* rhombohedral zinc telluride (ZnTe) (space group R3m): DFT (r2SCAN) mean atomic volume 29 Å³/atom; vs expt.: ZnTe (F-43m): volume 28.22 Å³/atom (diffraction)
* orthorhombic Na2AgF3 (space group Immm): DFT-PBEsol hole effective mass (harmonic mean over directions) 1.968 m_0, shear modulus (VRH average) 19.60 GPa, Young's modulus E in the Hill approximation 52.54 GPa, Poisson's ratio (Voigt–Reuss–Hill average) 0.340, longitudinal sound velocity vl (polycrystalline) 4.288 km s⁻¹
* rhombohedral LiAg2BiCl6 (space group R3): DFT (r2SCAN) lattice constant a 6.831 Å, c-axis lattice parameter 18.16 Å, mass density 4.373 g/cm3, average nearest-neighbor distance ⟨dNN⟩ 2.616 Å
* cubic K2PdH6 (space group Fm-3m): M11-L calculated Eg (direct) 3.417 eV
* orthorhombic ScGaN2 (space group Pmmn): revPBE0+SOC calculated bandgap 3.4 eV
* trigonal SrAg2S2 (space group P-3m1): DFT (r2SCAN) hole effective mass (harmonic mean over directions) 0.440 m_0, shear modulus (VRH average) 25.62 GPa, Young's modulus E in the Hill approximation 67.38 GPa, c11 99.51 GPa, c12 42.89 GPa
* hexagonal Li3AgTe (space group P63/m): optB88-vdW (remark: doubtful: it includes the strain energy of another functional's geometry) ΔHf -0.5 eV/atom
* cubic PbTiF6 (space group Fm-3m): vdW-DF-cx c44 0.38 GPa, Poisson's ratio (Voigt–Reuss–Hill average) 0.387
* trigonal SrLaAg2Ga2 (space group P-3m1), +2.4% uniaxial strain along [11-20]: DFT-PBEsol minimum optical phonon frequency ω_min at the Γ point (imaginary modes negative) 68.88 cm⁻¹
* rhombohedral Y2TeSe (space group R3m), +0.75% uniaxial strain along [11-20]: DFT-PBEsol mean atomic volume 26 Å³/atom
* trigonal barium zincate (BaZnO2) (space group P3121): DFT-PBEsol static relative permittivity 15
* hexagonal Ti2PtPdGa2 (space group P-6m2): vdW-DF3-opt1 density of electronic states g(E) within roughly 0.2 eV on either side of the Fermi level 0.628 states/eV per atom
* monoclinic K3GeSe3 (space group C2/m), -1.2% biaxial strain in the (010) plane: DFT-PBEsol ΔE vs. the undeformed cell 1.222 meV per atom, mean biaxial stress (tension positive) -0.541 GPa
* trigonal HfZr2O6 (space group P-31m): DFT (r2SCAN) minimum optical phonon frequency ω_min at the Γ point (imaginary modes negative) 43.40 cm⁻¹, average electronic part of the relative permittivity 4.698, orientationally averaged refractive index in the long-wavelength limit 2.167, extraordinary minus ordinary refractive index -0.175
* monoclinic HfW2TiSi4 (space group Pm): PBEsol+DMFT calculated bandgap 0.0 eV
* Ba2SiS4 (space group P21/m), on the lattice of Sr2SiS4: hybrid DFT (HSE06) minimum optical phonon frequency ω_min at the Γ point (imaginary modes negative) 63.34 cm⁻¹
* half-Heusler TiPtGe (space group F-43m), -0.8% biaxial strain in the (001) plane: RS-DDH calculated bandgap 1.2 eV
* tetragonal Zn4O3S (space group I-42m), at 4 GPa: DFT-PBEsol (remark: doubtful) static relative permittivity 10
* hexagonal Mg4IrCuIn2 (space group P-6m2): DFT-PBEsol mean atomic volume 19 Å³/atom
* MoSi2-type Ti2Pd (space group I4/mmm): GAM calculated bandgap 0.0 eV
* tetragonal AgCd2InS4 (space group I-42m), -4.5% biaxial strain in the (001) plane: r2SCAN+D3(BJ)-ATM minimum optical phonon frequency ω_min at the Γ point (imaginary modes negative) 34.71 cm⁻¹
* TaNbZn (space group P4/nmm): DFT-PBEsol (remark: doubtful: the cell is unstable against strain in DFT) c11 171.5 GPa, c12 165.4 GPa, c13 123.5 GPa, c33 239.2 GPa, c44 -19.04 GPa
* tetragonal Mg3NbIr4 (space group P4/mmm): SevenNet-0 (machine-learned potential) shear modulus (VRH average) 35.85 GPa, Young's modulus E in the Hill approximation 100.5 GPa, c11 247.0 GPa, c12 138.1 GPa, c13 154.4 GPa, c33 174.7 GPa
* monoclinic In2Ga4SbP5 (space group Cm): LAK (remark: doubtful: it includes the strain energy of another functional's geometry) mixing energy relative to InGa2P3 and InGa2Sb3 in the Cmc21 structure 58.93 meV per atom
* orthorhombic BaMg2S3 (space group Immm): DFT-PBEsol effective mass of electrons 0.43 m_0
* BaCa4Cd (space group P4/mmm), +1.5% biaxial strain in the (001) plane: AM05 minimum optical phonon frequency ω_min at the Γ point (imaginary modes negative) 44.38 cm⁻¹
* monoclinic Zn2Cd3S3Te2 (space group C2): DFT-PBEsol effective mass of electrons 0.10 m_0
* orthorhombic Al3P2As (space group C222): DFT (r2SCAN) largest P–ligand distance in the first coordination shell 2.386 Å
* Ru2AgGa4 (space group I4/mmm): HISS+SOC mean atomic volume 15 Å³/atom
* orthorhombic La2CuAuZn4SnGe (space group Amm2): WC (remark: doubtful: it includes the strain energy of another functional's geometry) mixing energy relative to La2CuAuZn4Ge2 and La2CuAuZn4Sn2 in the Amm2 structure -3.764 meV per atom
* TaRhIrAl (space group Pmmm): DFT-PBEsol minimum optical phonon frequency ω_min at the Γ point (imaginary modes negative) -39.87 cm⁻¹
* tetragonal Ca2AlBiO6 (space group I4/m): DFT-PBEsol effective mass of electrons 0.37 m_0